Task: estimate the GW (G0W0@PBE) result for KLiSO [#156].
Answer: calculated smallest direct gap 2.739 eV

Q: What does DFT (PBE) give for Zn3Si2GeN6 [#157]?
A: The volume is 11.2 Å³ per atom.

Task: estimate the DFT (PBEsol) result for TiSi [Cmmm] (+2% uniaxial strain along [001], other dimensions held).
Answer: calculated band gap 0.00 eV
In the lab, unstrained TiSi (Pnma) shows a band gap of 0 eV (metallic, no gap).

Q: What does DFT (PBEsol) give for ordered Si0.5Sn0.5 [#186]?
A: The bulk modulus is 62 GPa.

Task: estimate the r2SCAN meta-GGA result for MgZn2O3 [#156] (at 4 gigapascals).
Answer: calculated band gap 1.84 eV
Experimentally, MgZn2O3 (alloy, P63mc) has a band gap of 3.99 eV (film, optical transmission).

Q: What does HSE06@PBE give for SnGe6SeTe6 [#8] (ε_[100] = +1.5%, uniaxial)?
A: The calculated band gap is 0.66 eV.

Q: What does PBE0@PBE give for α-silicon nitride (ε_[11-20] = +2.4%, uniaxial)?
A: The calculated smallest direct gap is 6.598 eV.
As measured, unstrained Si3N4 (P31c) has an optical gap of 5.6 eV (powder, diffuse reflectance edge).

Q: What does DFT (PBE) give for HfSiN2O [P21] (remark: doubtful)?
A: The mean electron mass is 2.88 electron masses.